First-principles data

When Ge2S3 [R-3] is calculated with rVV10, the shear modulus (Hill average) is 19.34 GPa, the Young's modulus (Hill average) is 49.91 GPa, the elastic constant C11 is 94.94 GPa, the elastic constant C12 is 48.70 GPa and the elastic constant C13 is 26.87 GPa. When Ge2S3 (amorphous) is measured, the shear modulus is 10.46 GPa (glass, listed for glass transition range).
We ran PET-MAD-S 1.6 (machine-learned potential) on Pt3Nb [P4/mmm] and found that its shear modulus (Hill average) is 86.43 GPa, its Young's modulus (Hill average) is 225.8 GPa, its elastic constant C11 is 312.4 GPa, its elastic constant C12 is 94.06 GPa, its elastic constant C13 is 153.3 GPa and its elastic constant C33 is 339.6 GPa.
When AlWNb2 [Fm-3m] is calculated with PET-OMAD-S (machine-learned potential) (remark: doubtful: the cell is unstable against strain in DFT), the shear modulus (Hill average) is 30.66 GPa, the Young's modulus (Hill average) is 86.92 GPa, the elastic constant C11 is 182.7 GPa, the elastic constant C12 is 172.2 GPa, the elastic constant C44 is 78.80 GPa and the Poisson's ratio (Hill average) is 0.417.
We ran r2SCAN+D3(BJ) on PtF2Br2 [Cmmm] and found that its shear modulus (Hill average) is 17.14 GPa, its Young's modulus (Hill average) is 43.03 GPa and its Poisson's ratio (Hill average) is 0.255.
When Ga2Al2Sb3P [Cmm2] is calculated with optB88-vdW, the shear modulus (Hill average) is 32.20 GPa, the Young's modulus (Hill average) is 80.07 GPa, the highest zone-centre vibration of the computed cell is 357.1 cm⁻¹, the energy of mixing from Ga4Sb3P and Al4Sb3P in the P-43m structure is 2.372 meV/atom, the Poisson's ratio (Hill average) is 0.243 and the Vickers hardness (empirical estimate) is 4.863 GPa.
We ran PET-OMat-S (machine-learned potential) on LuScAsTe [R3m] and found that its shear modulus (Hill average) is 41.46 GPa, its Young's modulus (Hill average) is 104.1 GPa, its elastic constant C11 is 115.1 GPa, its elastic constant C12 is 39.51 GPa, its elastic constant C13 is 51.26 GPa and its elastic constant C33 is 128.8 GPa.
We ran PET-MAD-S 1.6 (machine-learned potential) on Cs2KLa3Te6 [C2/m] and found that its shear modulus (Hill average) is 14.65 GPa, its Young's modulus (Hill average) is 36.55 GPa, its Poisson's ratio (Hill average) is 0.247, its longitudinal speed of sound in a polycrystal is 2.990 km/s, its transverse speed of sound in a polycrystal is 1.733 km/s and its elastic Debye temperature is 164.5 K.
We ran PET-MAD-S 1.6 (machine-learned potential) on TiHfCN [Pmn2_1] and found that its shear modulus (Hill average) is 141.7 GPa, its Young's modulus (Hill average) is 350.7 GPa, its Poisson's ratio (Hill average) is 0.237, its longitudinal speed of sound in a polycrystal is 6.739 km/s, its transverse speed of sound in a polycrystal is 3.955 km/s and its elastic Debye temperature is 577.2 K. Measurements on TiHfCN (alloy, Fm-3m) find a Poisson's ratio of 0.21 (sound velocity).
We ran DFT (PBEsol) on In2CdGeSb3As [Cm] and found that its shear modulus (Hill average) is 21.73 GPa, its Young's modulus (Hill average) is 56.56 GPa, its highest zone-centre vibration of the computed cell is 231.7 cm⁻¹, its energy of mixing from CdIn2GeAs4 and CdIn2GeSb4 in the I-42m structure is 8.854 meV/atom, its Poisson's ratio (Hill average) is 0.302 and its longitudinal speed of sound in a polycrystal is 3.664 km/s.
We ran PET-OMAD-S (machine-learned potential) on Ca3Cd2Cu2As4 [P-3m1] and found that its shear modulus (Hill average) is 37.10 GPa, its Young's modulus (Hill average) is 92.23 GPa, its elastic constant C11 is 132.1 GPa, its elastic constant C12 is 44.00 GPa, its elastic constant C13 is 32.52 GPa and its elastic constant C33 is 77.63 GPa.
When Sr2CaZr3N6 [C2/m] is calculated with DFT (PBEsol), the shear modulus (Hill average) is 119.6 GPa, the Young's modulus (Hill average) is 289.5 GPa, the highest zone-centre vibration of the computed cell is 594.5 cm⁻¹, the energy of mixing from CaZrN2 and SrZrN2 in the R-3m structure is 12.91 meV/atom, the Poisson's ratio (Hill average) is 0.210 and the longitudinal speed of sound in a polycrystal is 7.547 km/s.
We ran PET-OMat-S (machine-learned potential) on FeNi5Zn2C2 [I4/mmm] and found that its shear modulus (Hill average) is 76.90 GPa, its Young's modulus (Hill average) is 204.5 GPa, its highest zone-centre vibration of the computed cell is 795.3 cm⁻¹, its energy of mixing from Fe3ZnC and Ni3ZnC in the Pm-3m structure is -2.327 meV/atom, its Poisson's ratio (Hill average) is 0.330 and its longitudinal speed of sound in a polycrystal is 6.183 km/s.
We ran MACE-MPA-0 (machine-learned potential) on In5GaP4Sb2 [C222] and found that its shear modulus (Hill average) is 22.79 GPa, its Young's modulus (Hill average) is 60.14 GPa, its Poisson's ratio (Hill average) is 0.320, its Vickers hardness (empirical estimate) is 3.441 GPa, its longitudinal speed of sound in a polycrystal is 4.184 km/s and its transverse speed of sound in a polycrystal is 2.155 km/s.
We ran Stillinger-Weber (force field) on Cd3HgSTe3 [Pm] and found that its shear modulus (Hill average) is 20.86 GPa, its Young's modulus (Hill average) is 54.36 GPa, its Poisson's ratio (Hill average) is 0.303, its longitudinal speed of sound in a polycrystal is 3.426 km/s, its transverse speed of sound in a polycrystal is 1.821 km/s and its elastic Debye temperature is 191.9 K.
When BaLaPt4 [F-43m] is calculated with MACE-MPA-0 (machine-learned potential), the shear modulus (Hill average) is 35.65 GPa, the Young's modulus (Hill average) is 96.88 GPa, the elastic constant C11 is 150.8 GPa, the elastic constant C12 is 96.11 GPa, the elastic constant C44 is 42.57 GPa and the Poisson's ratio (Hill average) is 0.359.
We ran PET-OMat-S (machine-learned potential) on PbInFe2 [Imm2] and found that its shear modulus (Hill average) is 35.34 GPa, its Young's modulus (Hill average) is 91.11 GPa, its highest zone-centre vibration of the computed cell is 232.2 cm⁻¹, its energy of mixing from FeIn and FePb in the P6/mmm structure is -21.36 meV/atom, its Poisson's ratio (Hill average) is 0.289 and its longitudinal speed of sound in a polycrystal is 3.536 km/s.
When K3FrBr4 [Cmmm] is calculated with DFT (PBEsol), the shear modulus (Hill average) is 7.00 GPa, the Young's modulus (Hill average) is 18.05 GPa, the Poisson's ratio (Hill average) is 0.288, the longitudinal speed of sound in a polycrystal is 2.585 km/s and the transverse speed of sound in a polycrystal is 1.409 km/s.
We ran DFT (r2SCAN) on Mg4SeTe3 [Cmmm] and found that its shear modulus (Hill average) is 36.16 GPa, its Young's modulus (Hill average) is 88.63 GPa, its Poisson's ratio (Hill average) is 0.226, its longitudinal speed of sound in a polycrystal is 4.670 km/s and its transverse speed of sound in a polycrystal is 2.780 km/s.
We ran SevenNet-l3i5 (machine-learned potential) on Al2AgSc3 [P4/mmm] and found that its shear modulus (Hill average) is 15.91 GPa, its Young's modulus (Hill average) is 44.54 GPa, its elastic constant C11 is 88.90 GPa, its elastic constant C12 is 64.45 GPa, its elastic constant C13 is 73.40 GPa and its elastic constant C33 is 73.71 GPa.
We ran PET-OMAD-S (machine-learned potential) on Zn4CdSe4Te [Cm] and found that its shear modulus (Hill average) is 23.57 GPa, its Young's modulus (Hill average) is 62.07 GPa, its Poisson's ratio (Hill average) is 0.317, its longitudinal speed of sound in a polycrystal is 3.983 km/s, its transverse speed of sound in a polycrystal is 2.063 km/s and its elastic Debye temperature is 236.7 K.
We ran PET-OMat-S+D3(BJ) (machine-learned potential) on Lu2IClBr4 [P1] and found that its shear modulus (Hill average) is 6.23 GPa, its Young's modulus (Hill average) is 15.95 GPa and its Poisson's ratio (Hill average) is 0.280.
We ran PET-OMAD-S+D3(BJ) (machine-learned potential) on CsIBr2 (cesium dibromoiodate(I)) [R-3m] and found that its shear modulus (Hill average) is 7.40 GPa, its Young's modulus (Hill average) is 19.04 GPa, its elastic constant C11 is 27.42 GPa, its elastic constant C12 is 10.11 GPa, its elastic constant C13 is 4.35 GPa and its elastic constant C33 is 41.63 GPa.
When Cu2Ru4MoW [Amm2] is calculated with PET-OMAD-S (machine-learned potential), the shear modulus (Hill average) is 105.4 GPa, the Young's modulus (Hill average) is 281.0 GPa, the Poisson's ratio (Hill average) is 0.333, the longitudinal speed of sound in a polycrystal is 5.768 km/s, the transverse speed of sound in a polycrystal is 2.888 km/s and the elastic Debye temperature is 406.9 K.
When Ga4P2BiSb [P-4m2] is calculated with PET-OMAD-S (machine-learned potential), the shear modulus (Hill average) is 29.65 GPa, the Young's modulus (Hill average) is 75.96 GPa, the elastic constant C11 is 103.6 GPa, the elastic constant C12 is 26.61 GPa, the elastic constant C13 is 43.64 GPa and the elastic constant C33 is 85.62 GPa.
When CrTiNa2S4 [P2/m] is calculated with MACE-MPA-0 (machine-learned potential), the shear modulus (Hill average) is 33.45 GPa, the Young's modulus (Hill average) is 83.68 GPa, the Poisson's ratio (Hill average) is 0.251, the longitudinal speed of sound in a polycrystal is 5.699 km/s, the transverse speed of sound in a polycrystal is 3.286 km/s and the elastic Debye temperature is 411.7 K.
When Ni2TiMg [Fm-3m] is calculated with EAM (force field), the shear modulus (Hill average) is 32.77 GPa, the Young's modulus (Hill average) is 90.75 GPa, the elastic constant C11 is 147.6 GPa, the elastic constant C12 is 122.7 GPa, the elastic constant C44 is 61.20 GPa and the Poisson's ratio (Hill average) is 0.385.
When Ir3SrB2 [P6/mmm] is calculated with PET-OMat-S (machine-learned potential), the shear modulus (Hill average) is 126.7 GPa, the Young's modulus (Hill average) is 317.5 GPa, the elastic constant C11 is 382.7 GPa, the elastic constant C12 is 137.4 GPa, the elastic constant C13 is 111.5 GPa and the elastic constant C33 is 441.5 GPa.
When ZnPtY2 [Amm2] is calculated with PET-OMAD-S (machine-learned potential), the shear modulus (Hill average) is 19.00 GPa, the Young's modulus (Hill average) is 52.80 GPa, the Poisson's ratio (Hill average) is 0.390, the longitudinal speed of sound in a polycrystal is 3.550 km/s, the transverse speed of sound in a polycrystal is 1.510 km/s and the elastic Debye temperature is 181.8 K.
We ran DFT (PBEsol) on AlGa3P3Sb [Amm2] and found that its shear modulus (Hill average) is 42.50 GPa, its Young's modulus (Hill average) is 106.6 GPa, its Poisson's ratio (Hill average) is 0.254, its Vickers hardness (empirical estimate) is 6.418 GPa, its longitudinal speed of sound in a polycrystal is 5.528 km/s and its transverse speed of sound in a polycrystal is 3.175 km/s.
When Na3F2Cl [P-3m1] is calculated with DFT (PBEsol), the shear modulus (Hill average) is 23.00 GPa, the Young's modulus (Hill average) is 57.43 GPa, the elastic constant C11 is 67.40 GPa, the elastic constant C12 is 24.54 GPa and the elastic constant C13 is 24.23 GPa.
We ran DFT (PBEsol) on Zn2GeSiN4 [I-4] and found that its shear modulus (Hill average) is 108.1 GPa, its Young's modulus (Hill average) is 274.2 GPa, its elastic constant C11 is 287.7 GPa, its elastic constant C12 is 145.0 GPa and its elastic constant C13 is 158.3 GPa.
When PbZn2YMg [I-4m2] is calculated with PET-OMat-S (machine-learned potential), the shear modulus (Hill average) is 22.89 GPa, the Young's modulus (Hill average) is 60.25 GPa, the elastic constant C11 is 73.86 GPa, the elastic constant C12 is 50.23 GPa, the elastic constant C13 is 37.84 GPa and the elastic constant C33 is 92.40 GPa.